Computed values

DFT-PBE gives ZnGeN2 [P3m1] a heat of formation of 0.04 eV per atom.
DFT-PBE predicts that GeSn3 [P-4m2] has a heat of formation of 0.03 eV per atom.
DFT (LDA) gives MoRe3 [Pmm2] (remark: doubtful: it includes the strain energy of another functional's geometry) a heat of formation of 0.13 eV per atom.
PET-OMat-S (machine-learned potential) predicts that Pb4SSe2Te [R3m] has a heat of formation of -0.52 eV per atom.
SevenNet-l3i5 (machine-learned potential) gives Y5LuTa2O14 [C2/m] a heat of formation of -3.37 eV per atom.
DFT-PBE gives the potassium lithium tantalum oxide KLiTa2O6 [R3] a heat of formation of -2.65 eV per atom.
DFT-PBE predicts that Mn21In2P6 [Fm-3m] has a heat of formation of -0.18 eV per atom.
DFT (LDA) predicts that Al2Co intermetallic [P4/mmm] has a heat of formation of -0.48 eV per atom.
DFT-PBE gives the barium tin ruthenium oxide BaSnRu2O6 [Imm2] a heat of formation of -1.32 eV per atom.
SevenNet-0 (machine-learned potential) gives the lithium silver fluoride LiAgF2 [R-3m] a heat of formation of -1.94 eV per atom.
DFT-PBE gives Ru4GeSi3 [R3] (remark: doubtful: it includes the strain energy of another functional's geometry) a heat of formation of -0.48 eV per atom.
SevenNet-l3i5 (machine-learned potential) gives the iridium palladium silicide IrPdSi2 [P21/m] a heat of formation of -0.63 eV per atom.
DFT (LDA) gives the zinc indium gallium oxide Zn2InGa3O8 [R-3m] a heat of formation of -2.07 eV per atom.
SevenNet-0 (machine-learned potential) gives the titanium molybdenum tin telluride TiMo2SnTe8 [C2/m] a heat of formation of -0.36 eV per atom.
SevenNet-l3i5 (machine-learned potential) predicts that the cadmium mercury oxide CdHgO2 [P3m1] has a heat of formation of -0.59 eV per atom.
vdW-DF-cx predicts that Mn3Ni3Ge2 [Amm2] (remark: doubtful: it includes the strain energy of another functional's geometry) has a heat of formation of -0.10 eV per atom.
DFT-PBEsol gives the cesium gold indium iodide Cs2AuInI6 [P4/mmm] (remark: doubtful: it includes the strain energy of another functional's geometry) a heat of formation of -1.01 eV per atom.
revPBE+D3(BJ) gives Mg4As2Se [P-6m2] a heat of formation of -0.49 eV per atom.
DFT-PBE predicts that TiFeH2 [Cmmm] has a heat of formation of -0.28 eV per atom.
RPBE predicts that Ge2Bi2Te5 [Cm] (remark: doubtful: it includes the strain energy of another functional's geometry) has a heat of formation of -0.11 eV per atom. Experiment gives Ge2Bi2Te5 (P-3m1) a formation enthalpy of -210 kJ/mol (powder, 298 K, EMF of concentration cells).
DFT-PBE gives the cadmium zinc vanadium sulfide CdZnV2S7 [C2] (remark: doubtful: it includes the strain energy of another functional's geometry) a heat of formation of -0.50 eV per atom.
SevenNet-0 (machine-learned potential) gives the strontium tin titanium oxide SrSnTi2O6 [P4/mmm] a heat of formation of -2.71 eV per atom.
DFT (LDA) gives monoclinic Nb6C5 [C2/m] a heat of formation of -0.70 eV per atom.
SevenNet-l3i5 (machine-learned potential) gives HfTa2Fe intermetallic [P4/mmm] a heat of formation of -0.06 eV per atom.
PET-OMat-S (machine-learned potential) predicts that Be4Zn4S7Se [P3m1] has a heat of formation of -0.86 eV per atom.
DFT-PBE predicts that the cadmium copper oxide CdCu2O3 [P3m1] has a heat of formation of -0.55 eV per atom.
DFT-PBEsol predicts that Zn5STe4 [R3m] (remark: doubtful: it includes the strain energy of another functional's geometry) has a heat of formation of -0.42 eV per atom.
DFT-r2SCAN gives Rb2KTaO8 [I-42m] a heat of formation of -1.59 eV per atom.
DFT (LDA) predicts that AgCu2Ga [P4/mmm] (remark: doubtful: it includes the strain energy of another functional's geometry) has a heat of formation of -0.02 eV per atom.
PBE+U gives SrV2As2O10 [Fdd2] a heat of formation of -2.30 eV per atom.
PBE+U gives Fe3PbSeO8 [Fdd2] a heat of formation of -1.29 eV per atom.
DFT-PBEsol gives the tantalum bismuth oxide TaBiO4 [Cmcm] a heat of formation of -2.35 eV per atom.